Relaxed structures from a DFT study of C on Mg's site in MgF2 (P42/mnm)

They can include metastable forms and reference structures, such as a clean host or a free molecule. Learned potentials proposed many of the starting structures, and made any amorphous part.

A periodic cell (CF128Mg63), relaxed in r2SCAN with forces of up to 0.23 eV/Å left:
192
Lattice="-9.2388 -9.2388 0 9.2388 -9.2388 0 0 -9.2388 12.1788" pbc="T T T"
F 1.502 -16.975 0.047
F -1.401 -15.277 0.012
F -3.221 -12.467 0.012
F 1.404 -12.456 0.012
F -6.034 -10.643 0.014
F -1.396 -10.639 0.014
F 3.227 -10.64 0.013
Mg -4.639 -9.226 0
Mg 0 -9.239 0.015
Mg 4.61 -9.237 0.004
F -3.219 -7.834 0.013
F 1.399 -7.839 0.014
F 6 -7.833 0.012
F -1.402 -6.01 0.014
F 3.215 -6.021 0.011
Mg -0.001 -4.627 0.004
F -3.161 -3.159 0.001
F 1.407 -3.24 0.012
F 7.908 -10.573 0.211
C 9.032 -9.449 0.353
F -0.946 -17.846 1.436
F -8.601 -10.189 1.443
Mg -2.362 -16.128 1.482
Mg 2.342 -16.14 1.506
F -3.725 -14.762 1.531
F 0.933 -14.741 1.543
F -5.522 -12.964 1.528
F -0.919 -12.967 1.526
F 3.742 -12.924 1.535
Mg -6.89 -11.602 1.483
Mg -2.308 -11.553 1.521
Mg 2.309 -11.55 1.531
F -3.721 -10.162 1.525
F 5.534 -10.162 1.538
F 0.914 -10.146 1.535
F -5.502 -8.314 1.547
F -0.909 -8.326 1.536
F 3.718 -8.327 1.536
Mg -2.311 -6.929 1.532
Mg 2.306 -6.931 1.53
F -3.683 -5.495 1.535
F 0.91 -5.522 1.536
F -0.923 -3.703 1.539
Mg 6.867 -11.61 1.621
F -3.172 -17.106 3.013
F 1.357 -17.118 3.029
F -1.364 -15.338 3
Mg 0.005 -13.864 3.041
F -3.227 -12.464 3.041
F -7.866 -12.414 3.014
F -6.091 -10.611 3.003
F -1.401 -10.643 3.043
Mg -4.621 -9.241 3.042
F 3.219 -6.016 3.05
F 3.211 -15.272 3.062
Mg -4.623 -13.859 3.052
Mg 4.6 -13.879 3.059
F 1.398 -12.457 3.053
F 5.999 -12.478 3.116
F 7.824 -10.65 3.098
F 3.224 -10.638 3.052
Mg 0 -9.239 3.058
Mg 4.616 -9.242 3.055
F -3.22 -7.842 3.051
F 1.401 -7.836 3.052
F -1.399 -6.016 3.052
Mg -0.004 -4.623 3.055
Mg -0.018 -18.496 3.174
F 0.906 -19.406 4.608
F -0.925 -17.575 4.611
F 3.687 -17.588 4.559
Mg -2.315 -16.167 4.571
Mg 2.293 -16.189 4.565
F -3.704 -14.775 4.552
F 0.897 -14.791 4.559
F 5.519 -14.781 4.572
F -0.925 -12.975 4.552
F 3.698 -12.96 4.57
F -5.532 -12.949 4.557
F 8.332 -12.942 4.573
Mg -6.925 -11.56 4.57
Mg -2.311 -11.554 4.56
Mg 6.917 -11.561 4.625
Mg 2.307 -11.548 4.574
F -3.73 -10.166 4.555
F 0.913 -10.148 4.569
F 5.536 -10.146 4.573
F -0.91 -8.328 4.57
F 3.728 -8.316 4.564
Mg -2.31 -6.934 4.573
Mg 2.311 -6.929 4.578
F 0.921 -5.514 4.565
Mg 0.003 -23.099 6.1
F -1.399 -19.878 6.112
Mg -4.619 -18.475 6.101
Mg -0.005 -18.486 6.147
Mg 4.612 -18.482 6.088
F -3.216 -17.074 6.086
F 1.386 -17.095 6.086
F -6.014 -15.254 6.091
F -1.405 -15.263 6.081
F 3.207 -15.274 6.08
F 7.836 -15.249 6.078
Mg -4.619 -13.862 6.094
Mg -0.001 -13.865 6.087
Mg 4.609 -13.87 6.093
F -7.835 -12.458 6.087
F -3.224 -12.466 6.074
F 1.396 -12.47 6.078
F 6.014 -12.465 6.115
F -6.024 -10.648 6.082
F -1.405 -10.648 6.068
F 3.231 -10.642 6.08
Mg 0.002 -9.239 6.106
F -3.233 -7.845 6.077
F 1.406 -7.833 6.086
F -0.897 -22.166 7.608
Mg -2.312 -20.793 7.64
Mg 2.314 -20.789 7.62
F -3.686 -19.376 7.608
F 0.913 -19.39 7.641
F -5.517 -17.564 7.611
F -0.911 -17.566 7.639
F 3.677 -17.59 7.597
Mg -6.928 -16.169 7.629
Mg -2.309 -16.162 7.62
Mg 2.303 -16.174 7.613
Mg 6.932 -16.174 7.61
F -8.324 -14.759 7.611
F -3.707 -14.768 7.61
F 0.889 -14.799 7.597
F 5.519 -14.769 7.595
F -0.915 -12.961 7.605
F 3.711 -12.958 7.595
F -5.529 -12.948 7.609
Mg -2.312 -11.552 7.593
Mg 2.307 -11.546 7.612
F -3.723 -10.156 7.606
F 0.914 -10.153 7.589
F -0.914 -8.328 7.588
Mg -0.002 -23.094 9.137
F 1.402 -21.69 9.14
F 3.226 -19.879 9.145
Mg -4.612 -18.48 9.138
Mg 4.615 -18.47 9.131
F -7.826 -17.066 9.122
F -3.21 -17.075 9.14
F 1.395 -17.08 9.142
F 5.921 -17.018 9.088
F -6.009 -15.251 9.146
F -1.4 -15.25 9.145
F 3.211 -15.264 9.136
F 7.792 -15.187 9.102
Mg -4.622 -13.86 9.138
Mg 0.008 -13.861 9.131
Mg 4.616 -13.864 9.124
F 1.464 -12.558 9.091
F -3.224 -12.461 9.125
F -1.419 -10.659 9.092
F 3.294 -10.686 9.103
F -3.22 -21.702 9.151
F -1.398 -19.877 9.154
Mg -0.001 -18.478 9.163
Mg 0.006 -9.233 9.19
F 8.162 -17.532 10.424
F 0.95 -10.315 10.421
F 0.918 -23.984 10.645
F -5.503 -17.564 10.646
Mg 6.915 -16.162 10.618
Mg 2.318 -11.563 10.617
Mg -2.29 -11.529 10.603
F -0.906 -22.182 10.675
F 3.739 -22.156 10.663
Mg -2.31 -20.791 10.672
Mg 2.311 -20.79 10.665
F -3.701 -19.387 10.676
F 0.915 -19.386 10.677
F 5.559 -19.373 10.674
F -0.91 -17.563 10.678
F 3.696 -17.58 10.669
Mg -6.946 -16.189 10.678
Mg -2.312 -16.165 10.666
Mg 2.306 -16.17 10.661
F 0.896 -14.78 10.669
F 5.52 -14.767 10.666
F -3.677 -14.737 10.661
F 3.714 -12.957 10.666
F -0.896 -12.917 10.675
Mg 0.016 -23.119 12.177
F -5.957 -15.203 12.177
Mg 4.617 -13.861 12.169
Mg -4.584 -13.824 12.176

A periodic cell (CF128Mg63, charge -2, atomic moments summing to 1.1 μB), relaxed in r2SCAN:
192
Lattice="-9.2388 -9.2388 0 9.2388 -9.2388 0 0 -9.2388 12.1788" pbc="T T T"
F -1.436 -15.219 -0.001
Mg 4.647 -9.248 -0.001
F -8.906 -8.918 0.001
F 1.392 -7.844 -0.001
Mg -0.011 -4.591 -0.001
F -1.482 -1.486 0.001
Mg -2.338 -16.15 1.531
Mg 2.304 -16.174 1.548
F -3.725 -14.748 1.524
F -5.511 -12.964 1.523
F 3.693 -12.956 1.527
F -0.899 -12.925 1.511
Mg -6.912 -11.577 1.53
Mg 2.309 -11.551 1.522
Mg -2.31 -11.55 1.516
Mg 6.97 -11.506 1.509
F 5.496 -10.151 1.548
F -3.685 -10.137 1.51
F 0.909 -10.148 1.52
F -0.911 -8.33 1.521
F 3.677 -8.344 1.512
Mg -2.313 -6.929 1.522
Mg 2.307 -6.929 1.518
F 0.893 -5.56 1.513
F -3.716 -5.543 1.527
F -0.917 -3.744 1.548
F 0.947 -14.695 1.567
F -5.463 -8.299 1.568
F -1.105 -17.469 1.897
F -8.214 -10.331 1.906
Mg -0.007 -18.481 3.008
Mg 4.626 -13.851 3.037
F -3.216 -12.452 3.049
F 6.014 -12.462 3.039
F -1.398 -10.639 3.042
F 3.209 -10.633 3.049
Mg -0.001 -9.241 3.043
Mg 4.607 -9.226 3.045
F 1.395 -7.843 3.039
F -1.396 -6.03 3.05
F 3.215 -6.023 3.047
Mg 0.009 -4.629 3.046
F 1.413 -17.056 3.109
F -3.366 -16.977 3.092
F 3.234 -15.247 3.068
F -1.475 -15.139 3.08
Mg -4.62 -13.857 3.06
Mg -0.011 -13.84 3.051
F -7.743 -12.601 3.091
F 1.391 -12.435 3.057
F -5.894 -10.721 3.082
F 7.819 -10.664 3.097
Mg -4.6 -9.253 3.052
F -3.198 -7.848 3.057
Mg -2.307 -16.17 4.546
Mg -6.933 -11.543 4.545
F 0.918 -19.394 4.625
F -0.92 -17.559 4.624
F 3.724 -17.567 4.574
Mg 2.31 -16.168 4.578
F -3.713 -14.753 4.592
F 0.913 -14.751 4.575
F 5.535 -14.764 4.561
F -5.518 -12.953 4.593
F 8.328 -12.962 4.57
F -0.895 -12.919 4.583
F 3.713 -12.943 4.561
Mg -2.309 -11.548 4.57
Mg 2.311 -11.544 4.576
Mg 6.926 -11.55 4.563
F -3.677 -10.133 4.585
F 0.909 -10.146 4.561
F 5.516 -10.146 4.569
F -0.908 -8.33 4.561
F 3.673 -8.348 4.579
Mg -2.306 -6.929 4.576
Mg 2.306 -6.931 4.564
F 0.889 -5.563 4.578
F -1.405 -19.88 6.097
Mg -0.002 -18.477 6.085
Mg 4.62 -18.475 6.091
F -3.232 -17.063 6.088
F 1.402 -17.073 6.103
F 6.007 -17.064 6.089
F -6.018 -15.256 6.085
F 3.222 -15.257 6.09
F -1.409 -15.245 6.086
F 7.831 -15.247 6.089
Mg -4.619 -13.855 6.099
Mg 0.002 -13.857 6.091
Mg 4.622 -13.856 6.077
F -7.828 -12.467 6.087
F -3.219 -12.456 6.094
F 1.412 -12.469 6.089
F 6.02 -12.456 6.082
F -6.007 -10.647 6.086
F -1.404 -10.644 6.08
F 3.233 -10.648 6.09
Mg -0.001 -9.24 6.092
Mg 4.62 -9.236 6.085
F 1.401 -7.836 6.072
Mg 0.001 -4.617 6.085
F -0.896 -22.156 7.592
Mg -2.308 -20.785 7.606
Mg 2.31 -20.78 7.6
F -3.678 -19.371 7.592
F 0.908 -19.383 7.616
F -5.515 -17.567 7.602
F -0.909 -17.567 7.616
F 3.674 -17.587 7.596
Mg -6.93 -16.167 7.597
Mg -2.307 -16.165 7.6
Mg 2.308 -16.168 7.612
Mg 6.934 -16.17 7.629
F -8.327 -14.75 7.6
F -3.705 -14.763 7.615
F 0.89 -14.802 7.598
F 5.529 -14.752 7.583
F -0.911 -12.963 7.606
F 3.722 -12.954 7.584
F -5.527 -12.941 7.615
Mg -2.313 -11.551 7.614
Mg 2.308 -11.544 7.63
F 0.919 -10.157 7.552
F -3.722 -10.147 7.607
F -0.919 -8.322 7.553
Mg -0.011 -23.077 9.123
F -3.214 -21.691 9.126
F 1.389 -21.671 9.117
F -1.398 -19.875 9.135
F 3.209 -19.871 9.127
Mg -4.6 -18.49 9.124
Mg -0.002 -18.476 9.133
Mg 4.608 -18.465 9.131
F -7.824 -17.058 9.066
F -3.198 -17.086 9.119
F 1.395 -17.079 9.136
F 5.874 -16.977 9.084
F -1.397 -15.267 9.127
F 3.217 -15.262 9.129
F -6.006 -15.244 9.108
F 7.765 -15.14 9.096
Mg 0.009 -13.867 9.132
Mg 4.622 -13.857 9.116
Mg -4.614 -13.849 9.139
F 1.496 -12.6 9.085
F -3.225 -12.46 9.138
F -1.419 -10.665 9.08
F 3.344 -10.719 9.094
Mg -0.004 -9.244 9.168
F 8.135 -17.47 10.279
F 1.024 -10.332 10.274
F 0.947 -23.933 10.607
F 3.693 -22.194 10.648
F 5.498 -19.389 10.628
F -5.462 -17.536 10.608
Mg -6.935 -16.173 10.626
Mg 6.903 -16.151 10.646
F -3.717 -14.781 10.648
F -0.916 -12.982 10.63
Mg 2.329 -11.578 10.645
F -0.9 -22.164 10.664
Mg -2.31 -20.788 10.659
Mg 2.308 -20.789 10.653
F -3.685 -19.376 10.665
F 0.91 -19.384 10.656
F -0.911 -17.567 10.656
F 3.676 -17.584 10.665
Mg -2.315 -16.168 10.654
Mg 2.307 -16.168 10.659
F 0.893 -14.798 10.664
F 5.518 -14.747 10.652
F 3.73 -12.964 10.652
Mg -2.267 -11.505 10.669
C 1.244 -26.452 12.176
Mg 0.018 -23.135 12.177
F -3.218 -21.696 12.178
F 1.394 -21.687 12.177
F 5.982 -21.728 12.177
F -5.98 -19.916 12.177
F -1.394 -19.872 12.177
F 3.218 -19.878 12.177
Mg -4.659 -18.46 12.177
Mg -0.001 -18.477 12.178
F -3.215 -17.082 12.178
F 5.956 -17.023 12.177
F -6.011 -15.252 12.177
F -1.402 -15.261 12.178
F 3.216 -15.261 12.177
Mg -4.625 -13.862 12.177
Mg 4.62 -13.859 12.177
F 1.45 -12.519 12.177

A periodic cell (CF128Mg63, charge -3, atomic moments summing to 0.6 μB), relaxed in r2SCAN:
192
Lattice="-9.2388 -9.2388 0 9.2388 -9.2388 0 0 -9.2388 12.1788" pbc="T T T"
Mg -0.009 -13.837 0.004
Mg 4.641 -13.828 0.002
F -3.219 -12.424 0.001
F 1.395 -12.441 0.025
F -5.857 -10.743 0.024
F -1.399 -10.618 0.008
Mg -4.605 -9.241 0.002
Mg 0.006 -9.234 0.018
Mg 4.599 -9.233 0.02
F -7.772 -7.811 0.02
F -3.196 -7.838 0.011
F 1.389 -7.831 0.01
F -5.992 -5.997 0
F -1.379 -6.038 0.015
F 3.204 -6.004 0.005
Mg -0.005 -4.596 0.006
F 1.488 -3.323 0.009
Mg 2.313 -16.162 1.515
Mg -2.402 -15.999 1.5
F 0.896 -14.756 1.535
F -3.764 -14.661 1.54
F -0.885 -12.887 1.534
F 3.703 -12.942 1.522
Mg -6.866 -11.598 1.508
Mg -2.309 -11.536 1.536
Mg 2.34 -11.509 1.538
Mg 6.96 -11.395 1.513
F 5.089 -10.47 1.52
F -8.146 -10.228 1.534
F -3.67 -10.119 1.542
F 0.894 -10.142 1.546
F -5.494 -8.321 1.531
F -0.907 -8.329 1.542
F 3.664 -8.328 1.536
Mg -2.299 -6.922 1.539
Mg 2.305 -6.912 1.537
F -3.695 -5.522 1.522
F 0.899 -5.537 1.539
F -0.923 -3.727 1.535
C -1.05 -17.553 1.565
F -5.514 -12.971 1.557
F 6.973 -9.289 1.558
Mg 0.134 -18.562 2.992
F 3.243 -15.239 3.042
Mg 4.644 -13.825 3.029
F 1.413 -12.461 3.047
F 6.052 -12.445 3.045
Mg 4.61 -9.241 3.028
F 1.492 -17.09 3.069
F -3.431 -16.906 3.116
F -1.514 -15.059 3.116
Mg -4.615 -13.853 3.097
Mg -0.003 -13.835 3.051
F -7.8 -12.487 3.072
F -3.221 -12.435 3.071
F -5.948 -10.679 3.07
F -1.406 -10.629 3.053
F 3.139 -10.595 3.114
Mg -4.609 -9.23 3.056
Mg 0.002 -9.235 3.096
F -3.218 -7.822 3.06
F 1.395 -7.827 3.052
F -1.393 -6.016 3.057
F 3.216 -6.011 3.07
Mg -0.007 -4.596 3.052
F 8.036 -10.818 3.155
Mg -2.297 -16.178 4.531
F 5.537 -14.743 4.547
F 3.723 -12.941 4.542
F 5.589 -10.125 4.527
F 0.994 -19.371 4.606
F -0.892 -17.583 4.583
F 3.708 -17.574 4.576
Mg 2.328 -16.158 4.565
F 0.902 -14.788 4.554
F -3.71 -14.737 4.628
F 8.336 -12.984 4.609
F -5.524 -12.949 4.606
F -0.872 -12.907 4.591
Mg -6.903 -11.555 4.574
Mg 6.963 -11.567 4.572
Mg -2.3 -11.538 4.594
Mg 2.283 -11.54 4.603
F 0.886 -10.154 4.587
F -3.698 -10.131 4.58
F 3.683 -8.361 4.59
F -0.918 -8.318 4.572
Mg -2.297 -6.921 4.599
Mg 2.314 -6.936 4.59
F 0.922 -5.521 4.569
F 1.403 -21.685 6.096
F -1.369 -19.889 6.103
Mg 0.012 -18.469 6.073
Mg 4.629 -18.467 6.104
F -3.203 -17.081 6.082
F 1.413 -17.068 6.097
F 5.924 -17 6.068
F -6.013 -15.255 6.112
F -1.388 -15.271 6.08
F 3.229 -15.256 6.088
F 7.797 -15.188 6.088
Mg -9.226 -13.871 6.106
Mg -4.611 -13.855 6.129
Mg 0.009 -13.869 6.089
Mg 4.626 -13.847 6.071
F 1.471 -12.56 6.077
F -3.223 -12.443 6.113
F 6.024 -12.441 6.091
F 3.331 -10.715 6.067
F -5.998 -10.645 6.102
F -1.414 -10.644 6.071
Mg 4.641 -9.252 6.074
F 1.397 -7.807 6.07
Mg -0.002 -9.231 6.222
F 1.038 -10.251 7.39
F -1.038 -8.244 7.416
F -0.894 -22.166 7.623
Mg -2.295 -20.782 7.615
Mg 2.317 -20.783 7.617
F -3.663 -19.364 7.608
F 0.922 -19.374 7.614
F -5.489 -17.568 7.584
F -0.903 -17.568 7.606
F 3.684 -17.588 7.626
Mg -6.958 -16.211 7.64
Mg -2.306 -16.166 7.599
Mg 2.321 -16.17 7.618
Mg 6.925 -16.164 7.639
F -3.694 -14.769 7.627
F 0.909 -14.799 7.611
F -8.31 -14.735 7.608
F 5.529 -14.745 7.596
F -0.908 -12.988 7.591
F 3.728 -12.964 7.601
F -5.537 -12.945 7.622
Mg 2.329 -11.553 7.622
Mg -2.254 -11.502 7.639
F -3.728 -10.144 7.608
Mg 0.006 -23.127 9.145
F -3.211 -21.678 9.131
F 1.397 -21.692 9.126
F -1.393 -19.856 9.128
F 3.219 -19.88 9.138
Mg -4.631 -18.464 9.128
Mg -0.002 -18.465 9.131
F -3.203 -17.073 9.133
F 1.389 -17.074 9.135
F -7.759 -16.99 9.138
F 5.936 -17.014 9.14
F -1.379 -15.282 9.123
F 3.219 -15.259 9.133
F -5.977 -15.225 9.139
F 7.79 -15.19 9.143
Mg 4.626 -13.853 9.119
Mg 0.011 -13.846 9.129
F -3.254 -12.477 9.129
F 1.46 -12.524 9.133
F -1.445 -10.732 9.134
F 3.322 -10.699 9.122
Mg 4.654 -18.488 9.157
Mg -4.615 -13.85 9.151
F -0.864 -22.11 10.637
F -3.658 -19.353 10.645
F 0.879 -19.389 10.647
F 3.652 -17.601 10.639
Mg -6.956 -16.202 10.639
F 5.511 -14.724 10.629
F -0.927 -13.037 10.642
F 3.723 -12.956 10.64
Mg -2.249 -11.533 10.628
Mg 2.338 -11.549 10.65
F 0.925 -23.962 10.687
F 3.705 -22.168 10.673
Mg -2.299 -20.773 10.655
Mg 2.286 -20.792 10.654
F 5.517 -19.386 10.709
F -5.473 -17.554 10.672
F -0.907 -17.562 10.665
Mg -2.301 -16.155 10.66
Mg 2.315 -16.168 10.662
Mg 6.921 -16.172 10.68
F -3.691 -14.762 10.671
F 0.904 -14.8 10.658
F 1.119 -10.191 10.835
F 8.208 -17.497 10.862
F -1.547 -24.255 12.131
F 3.106 -19.814 12.132
F 5.768 -16.883 12.15
F -1.236 -10.828 12.117
Mg 0.058 -9.263 12.065
Mg 4.615 -13.84 12.162
F -3.192 -12.455 12.173

A periodic cell (CF128Mg63, charge -1, atomic moments summing to 0.6 μB), relaxed in r2SCAN:
192
Lattice="-9.2388 -9.2388 0 9.2388 -9.2388 0 0 -9.2388 12.1788" pbc="T T T"
F -1.393 -15.251 0.001
Mg -0.009 -13.851 0
F -3.209 -12.453 0
F 1.403 -12.466 -0.001
F 5.981 -12.492 -0.001
F 3.225 -10.655 0
F -6.007 -10.632 0.002
F -1.394 -10.642 -0.001
Mg -4.606 -9.247 -0.001
Mg 0.002 -9.243 0
Mg 4.646 -9.248 0
F -8.939 -8.942 0.005
F -3.222 -7.837 0
F 1.393 -7.846 0
F 5.983 -7.803 -0.001
F -6.056 -6.064 0
F -1.404 -6.022 0
Mg -4.628 -4.632 0
Mg -0.004 -4.592 0.001
Mg 4.621 -4.619 0
F 1.434 -3.247 0
F -1.463 -1.476 0.001
Mg -2.337 -16.158 1.54
F 0.916 -14.78 1.519
F -3.715 -14.747 1.522
F -5.507 -12.953 1.519
F 3.684 -12.983 1.526
F -0.894 -12.934 1.52
Mg -6.916 -11.573 1.541
Mg 2.315 -11.554 1.523
Mg -2.306 -11.548 1.525
Mg 6.97 -11.512 1.504
F 0.911 -10.157 1.519
F 5.506 -10.152 1.544
F -3.691 -10.135 1.52
F -5.538 -8.325 1.517
F -0.912 -8.336 1.519
F 3.688 -8.343 1.516
Mg -2.306 -6.929 1.524
Mg 2.312 -6.931 1.514
F -3.734 -5.558 1.524
F 0.903 -5.552 1.514
F -0.912 -3.739 1.546
Mg 2.366 -16.113 1.635
F -1.009 -17.428 1.849
F -8.177 -10.236 1.854
Mg -0.004 -18.48 3.048
Mg 4.65 -13.835 3.05
F -3.212 -12.451 3.048
F 1.404 -12.468 3.044
F 6.027 -12.454 3.036
F -1.397 -10.639 3.042
F 3.214 -10.647 3.047
Mg 0.002 -9.243 3.04
Mg 4.613 -9.236 3.046
F -3.224 -7.84 3.044
F 1.398 -7.845 3.033
F -1.4 -6.035 3.048
F 3.22 -6.021 3.038
Mg 0.008 -4.633 3.045
F -3.319 -17.012 3.085
F 1.433 -17.038 3.102
F -1.467 -15.153 3.08
F 3.254 -15.228 3.111
Mg -4.618 -13.854 3.056
Mg -0.01 -13.854 3.055
F -7.775 -12.558 3.084
F -5.91 -10.708 3.086
F 7.832 -10.654 3.085
Mg -4.611 -9.252 3.055
Mg 2.313 -6.932 4.55
F 0.922 -19.386 4.624
F -0.911 -17.557 4.624
F 3.719 -17.568 4.574
Mg -2.308 -16.165 4.559
Mg 2.312 -16.169 4.613
F -3.712 -14.755 4.587
F 0.913 -14.76 4.574
F 5.546 -14.761 4.568
F -5.518 -12.953 4.588
F 8.332 -12.959 4.567
F -0.892 -12.923 4.581
F 3.725 -12.938 4.567
Mg 2.313 -11.553 4.573
Mg -6.929 -11.547 4.561
Mg -2.304 -11.546 4.573
Mg 6.936 -11.546 4.561
F 0.912 -10.157 4.553
F 5.524 -10.15 4.57
F -3.682 -10.133 4.581
F -0.911 -8.334 4.553
F 3.685 -8.346 4.575
Mg -2.307 -6.934 4.573
F 0.9 -5.558 4.573
F -1.398 -19.879 6.095
Mg 0 -18.479 6.101
F -3.229 -17.068 6.092
F 1.402 -17.076 6.12
F 6.011 -17.071 6.088
F -6.012 -15.256 6.07
F 3.226 -15.256 6.108
F 7.838 -15.252 6.085
F -1.403 -15.247 6.093
Mg -4.614 -13.853 6.095
Mg 0.002 -13.856 6.097
Mg 4.628 -13.855 6.084
F -7.829 -12.47 6.095
F -3.214 -12.455 6.095
F 1.412 -12.47 6.087
F 6.029 -12.457 6.084
F -6.009 -10.644 6.095
F -1.398 -10.64 6.083
F 3.233 -10.645 6.086
Mg -4.616 -9.241 6.096
Mg 0.002 -9.242 6.078
Mg 4.625 -9.24 6.083
F 1.405 -7.841 6.059
Mg 0.003 -4.62 6.082
F -0.891 -22.164 7.598
Mg -2.301 -20.785 7.606
Mg 2.31 -20.789 7.607
F -3.679 -19.371 7.598
F 0.91 -19.393 7.625
F -5.519 -17.568 7.605
F -0.912 -17.569 7.626
F 3.686 -17.583 7.605
Mg -6.925 -16.169 7.564
Mg -2.308 -16.168 7.606
Mg 2.313 -16.167 7.629
Mg 6.933 -16.169 7.619
F -8.324 -14.761 7.603
F -3.695 -14.757 7.612
F 0.9 -14.793 7.606
F 5.529 -14.757 7.592
F -0.908 -12.957 7.611
F 3.723 -12.956 7.592
F -5.516 -12.935 7.611
Mg -2.303 -11.544 7.616
Mg 2.314 -11.548 7.619
F -3.716 -10.15 7.611
F 0.926 -10.149 7.555
F -0.908 -8.321 7.555
Mg -0.008 -23.095 9.123
F -3.211 -21.689 9.128
F 1.402 -21.707 9.135
F -1.396 -19.877 9.137
F 3.212 -19.883 9.133
Mg -4.609 -18.491 9.123
Mg 0.002 -18.479 9.138
Mg 4.612 -18.473 9.135
F -3.224 -17.078 9.134
F 1.398 -17.082 9.144
F -7.804 -17.039 9.074
F 5.921 -17.013 9.095
F -1.402 -15.268 9.132
F 3.224 -15.261 9.142
F -5.985 -15.227 9.067
F 7.777 -15.157 9.097
Mg 0.007 -13.867 9.135
Mg 4.626 -13.855 9.122
Mg -4.59 -13.831 9.129
F 1.463 -12.554 9.098
F -3.212 -12.452 9.142
F -1.403 -10.655 9.094
F 3.332 -10.71 9.097
Mg -0.001 -9.242 9.131
F 8.236 -17.428 10.332
F 1.069 -10.229 10.33
Mg -6.871 -16.115 10.543
F 5.507 -19.389 10.636
Mg 6.904 -16.159 10.638
F -0.911 -12.976 10.637
Mg 2.325 -11.572 10.638
F 0.916 -24.021 10.661
F -0.895 -22.176 10.657
F 3.683 -22.221 10.654
Mg -2.305 -20.788 10.654
Mg 2.314 -20.792 10.655
F -3.69 -19.374 10.658
F 0.911 -19.394 10.659
F -5.537 -17.565 10.661
F -0.911 -17.572 10.66
F 3.686 -17.583 10.664
Mg -2.307 -16.166 10.655
Mg 2.31 -16.169 10.664
F -3.736 -14.796 10.654
F 0.903 -14.788 10.666
F 5.527 -14.746 10.657
F 3.732 -12.955 10.658
Mg -2.269 -11.511 10.675
C -8.075 -17.314 12.176
F 3.222 -15.262 12.178
